{"formula": "Ni7PdGa16S32", "sg": "C2/m", "xc": "r²SCAN+rVV10", "density [g/cm³]": 4.04, "energy above competing phases [meV/atom]": 14, "cohesive energy [eV/atom]": 4.05}
{"formula": "Li1 Mg2 Ni1", "sg": "Fm-3m", "case": "(210) face, spin-restricted", "xc": "DFT-r2SCAN", "work function [eV]": 3.22}
{"formula": "In3 S8 Si1 Tl3", "sg": "Cc", "xc": "r²SCAN+rVV10", "bulk modulus [GPa]": 23}
{"formula": "Mg2V4B10F", "sg": "C2/m", "xc": "DFT-r2SCAN", "largest atomic moment [μB]": 0.69, "magnetisation [T]": 0.00, "size of the spin polarisation at Fermi level [%]": 0.00, "lead of parallel spins over the best other order [meV per magnetic atom]": -23}
{"formula": "NiZnSb", "sg": "P4/nmm", "xc": "DFT-r2SCAN", "net magnetic moment [μB/atom]": 0.00}
{"formula": "Li6CdGe3Te2Se4S4", "sg": "P1", "xc": "DFT-HSE06", "calculated least direct gap [eV]": 2.17, "calculated band gap with spin-orbit coupling [eV]": 2.01}
{"formula": "C1 Ta3", "sg": "P6_3/mmc", "xc": "DFT-r2SCAN", "calculated band gap [eV]": 0.00}
{"formula": "Na11 O16 V4", "sg": "Pm", "xc": "r²SCAN+U", "calculated band gap [eV]": 0.00}
{"formula": "Ca2LaMg2Ge2O8(AsO4)", "sg": "Ibca", "xc": "DFT-r2SCAN", "bulk modulus [GPa]": 126}
{"formula": "In1 Sc1 Se3", "sg": "R3m", "xc": "DFT-HSE06", "calculated band gap [eV]": 1.81}
{"formula": "Fe1 Ge1 Sc1", "sg": "P-62m", "xc": "DFT-r2SCAN", "density [g/cm³]": 5.87, "cohesive energy [eV/atom]": 4.76, "states at Fermi level [per eV per atom]": 0.242}
{"formula": "Fe1 Ge2 K1 O8 Si1", "sg": "P-1", "xc": "r²SCAN+U", "calculated least direct gap [eV]": 3.70, "calculated band gap with spin-orbit coupling [eV]": 3.69}
{"formula": "Al1 C1 Li1", "sg": "P4_2/mmc", "case": "spin-restricted", "xc": "DFT-r2SCAN", "calculated band gap [eV]": 0.81}
{"formula": "C1 N4 Si1 Zr4", "sg": "P3m1", "xc": "DFT-r2SCAN", "density [g/cm³]": 6.45, "cohesive energy [eV/atom]": 6.94, "states at Fermi level [per eV per atom]": 0.141}
{"formula": "RbSiF5", "sg": "P212121", "case": "(110) surface", "xc": "r²SCAN+rVV10", "remark": "perhaps lowered by a distortion", "surface energy [J/m2]": 0.24}
{"formula": "In2GaAlO6", "sg": "Cm", "xc": "DFT-HSE06", "calculated band gap [eV]": 3.86}
{"formula": "V2O5", "sg": "P321", "xc": "r²SCAN+D4", "bulk modulus [GPa]": 6, "lab value": "V2O5 (Pmmn): bulk modulus = 50 GPa"}
{"formula": "Cu1 Ga3 Lu2", "sg": "P3m1", "xc": "DFT-r2SCAN", "density [g/cm³]": 9.30, "energy above competing phases [meV/atom]": -14, "cohesive energy [eV/atom]": 4.14, "states at Fermi level [per eV per atom]": 0.17}
{"formula": "Zr4C3O", "sg": "Pm-3m", "xc": "DFT-r2SCAN", "formation energy [eV/atom]": -1.49}
{"formula": "F19 H20 Mg5 O21 Sc1 Zn14", "sg": "P1", "case": "(11-1) face", "xc": "DFT-r2SCAN", "surface energy [J/m2]": 0.55}
{"formula": "Al4 Pd1 Ru3", "sg": "Pmmm", "case": "(001) face", "xc": "the study of adsorption in the RPA (on RPBE's orbitals and structures)", "energy of CO on one atom less that at its best other site, in the RPA [eV]": -0.50}
{"formula": "Ge1 Ir1 Ta1", "sg": "F-43m", "xc": "DFT-r2SCAN", "formation energy [eV/atom]": -0.71}
{"formula": "Cd2 Pd5 Th1", "sg": "I4/mmm", "case": "(001) face", "xc": "RPBE", "adsorption energy of whole H2O in RPBE [eV]": -0.18}
{"formula": "Cu4 Ni1 Zn1", "sg": "C2", "xc": "DFT-r2SCAN", "net magnetic moment [μB/atom]": 0.00}
{"formula": "Bi1 Hf1 Mo1 Ta1", "sg": "I4/mmm", "xc": "DFT-PBEsol", "volume [Å³/atom]": 21.6}
{"formula": "La4Si2TeS", "sg": "R-3m", "xc": "r²SCAN+rVV10", "shear modulus [GPa]": 34, "Young's modulus [GPa]": 86}
{"formula": "Ba1 I3 Tl1", "sg": "Pnma", "xc": "an estimate of Ce³⁺'s light (r²SCAN+U ΔSCF and a learned potential's force constants, scaled to measurement)", "estimated energy of Ce³⁺'s 5d-4f emission [eV]": 3.19}
{"formula": "Hf1 Lu7 O48 Sb1 W11", "sg": "P1", "xc": "DFT-r2SCAN", "calculated band gap [eV]": 4.44}
{"formula": "Ga1 Hf1 Pd2", "sg": "P6_3/mmc", "case": "(11-20) face", "xc": "DFT-PBEsol", "surface energy [J/m2]": 1.86}
{"formula": "CaPt2Ga2", "sg": "I4/mmm", "case": "(112) surface", "xc": "DFT-r2SCAN", "work function [eV]": 4.00}
{"formula": "Ba5 Nb2 O11", "sg": "C2/c", "case": "(11-1) face", "xc": "DFT-r2SCAN", "surface energy [J/m2]": 0.84}
{"formula": "Ti3WGe4Sb4", "sg": "P4/nmm", "xc": "DFT-r2SCAN", "calculated band gap [eV]": 0.00}